Computed values

## CsCl-type RhIn [Pm-3m], -2% biaxial strain in the (001) plane
r2SCAN results
remark: without LO-TO splitting
highest Γ-point phonon frequency: 182 cm^-1

## GaAl₃P₂Bi₂ [R3m], biaxially strained by +1.5% in the (0001) plane
MACE-MPA-0 (machine-learned potential) results
remark: without LO-TO splitting
highest Γ-point phonon frequency: 409 cm^-1

## SrIn4AgPd2 [Immm]
PBEsol results
remark: without LO-TO splitting
highest Γ-point phonon frequency: 175 cm^-1

## CaMgPd₂O₆ [Amm2]
r2SCAN results
remark: without LO-TO splitting
highest Γ-point phonon frequency: 685 cm^-1

## TaIr₂Cu [I4/mmm], biaxially strained by +0.8% in the (001) plane
HSE06 results
remark: without LO-TO splitting
highest Γ-point phonon frequency: 210 cm^-1

## Mg₅S₄Se [C2/m]
r2SCAN results
remark: without LO-TO splitting
highest Γ-point phonon frequency: 321 cm^-1

## SrRh₂B₂N [I4/mmm], external pressure of 10 GPa
PBEsol results
remark: without LO-TO splitting
highest Γ-point phonon frequency: 1261 cm^-1

## Na2CdSnBr6 [R3]
r2SCAN results
remark: without LO-TO splitting
highest Γ-point phonon frequency: 155 cm^-1

## BaAs3 [C2/m]
PBEsol results
remark: without LO-TO splitting
highest Γ-point phonon frequency: 242 cm^-1

## TaRhNiAu [I4̄m2]
MACE-MPA-0 (machine-learned potential) results
remark: without LO-TO splitting
highest Γ-point phonon frequency: 195 cm^-1

## Al4NP2Sb [P-4m2], -0.8% biaxial strain in the (110) plane
MACE-MPA-0 (machine-learned potential) results
remark: without LO-TO splitting
highest Γ-point phonon frequency: 491 cm^-1

## wolframite-type NiMoO4 [P2/c], -3% biaxial strain in the (001) plane, other dimensions held
HSE06 results
remark: not the ground state; without LO-TO splitting
highest Γ-point phonon frequency: 933 cm^-1
experiment: unstrained NiMoO4 (P2/c): highest zone-centre phonon = 852 cm⁻¹ (polycrystal, 295 K, Raman spectroscopy)

## Pt2Mo-type VNi₂, +1% [001] uniaxial strain
PBEsol results
remark: without LO-TO splitting
highest Γ-point phonon frequency: 277 cm^-1

## InGa₃PSb₃ [P3m1], +1% [0001] uniaxial strain
PBEsol results
remark: without LO-TO splitting
highest Γ-point phonon frequency: 327 cm^-1

## ZnHg₃S₄ [Amm2]
Stillinger-Weber (force field) results
remark: without LO-TO splitting
highest Γ-point phonon frequency: 511 cm^-1

## Cu₄PtAl₅ [P4/mmm]
PET-MAD-S 1.6 (machine-learned potential) results
remark: without LO-TO splitting
highest Γ-point phonon frequency: 356 cm^-1

## HfScInAl [I4/mmm]
PBEsol results
remark: without LO-TO splitting
highest Γ-point phonon frequency: 305 cm^-1

## ScAu₄ [I4/m], +2.4% [110] uniaxial strain
HSE06 results
remark: without LO-TO splitting
highest Γ-point phonon frequency: 219 cm^-1

## GaAlPSb [Pmm2]
PBEsol results
remark: without LO-TO splitting
highest Γ-point phonon frequency: 395 cm^-1

## V₄Cr [R3̄m], sheared by +2.25% between the [112̄0] and [0001] axes
r2SCAN results
remark: without LO-TO splitting
highest Γ-point phonon frequency: 279 cm^-1

## In3BiTe4 [I4/mmm]
PBEsol results
remark: without LO-TO splitting
highest Γ-point phonon frequency: 107 cm^-1

## EuIr2Ge2 [I4/mmm], on the lattice of CaIr2Ge2
PBEsol results
remark: without LO-TO splitting
highest Γ-point phonon frequency: 285 cm^-1

## 4H-SnS2 [P63mc], +1.5% shear strain between [1-100] and [11-20]
rVV10 results
remark: without LO-TO splitting
highest Γ-point phonon frequency: 330 cm^-1
experiment: unstrained SnS2 (P-3m1): highest zone-centre phonon = 339 cm⁻¹ (single crystal, room-temperature far-infrared reflectivity)

## Hf₄AuC₂As [P6̄m2]
PBEsol results
remark: without LO-TO splitting
highest Γ-point phonon frequency: 552 cm^-1

## TiCoSi [P4/nmm], external pressure of 5 GPa
SevenNet-l3i5 (machine-learned potential) results
remark: without LO-TO splitting
highest Γ-point phonon frequency: 408 cm^-1

## InGeAsS [P3m1]
PET-OMAD-S+D3(BJ) (machine-learned potential) results
remark: without LO-TO splitting
highest Γ-point phonon frequency: 287 cm^-1

## Ta₂Zr₂CN [P3m1]
PBEsol results
remark: without LO-TO splitting
highest Γ-point phonon frequency: 615 cm^-1

## YSbO₄ [I4₁/a]
MACE-MPA-0 (machine-learned potential) results
remark: without LO-TO splitting
highest Γ-point phonon frequency: 697 cm^-1

## In4P2AsSb [I-42m]
r2SCAN results
remark: without LO-TO splitting
highest Γ-point phonon frequency: 303 cm^-1

## Ga2Al2AsSb3 [Cm]
PET-OMat-S (machine-learned potential) results
remark: without LO-TO splitting
highest Γ-point phonon frequency: 320 cm^-1

## BaAgZn₂Ga [Imm2]
HSE06 results
remark: without LO-TO splitting
highest Γ-point phonon frequency: 167 cm^-1

## CaVMnP2 [I-4m2]
PBEsol results
remark: without LO-TO splitting
highest Γ-point phonon frequency: 396 cm^-1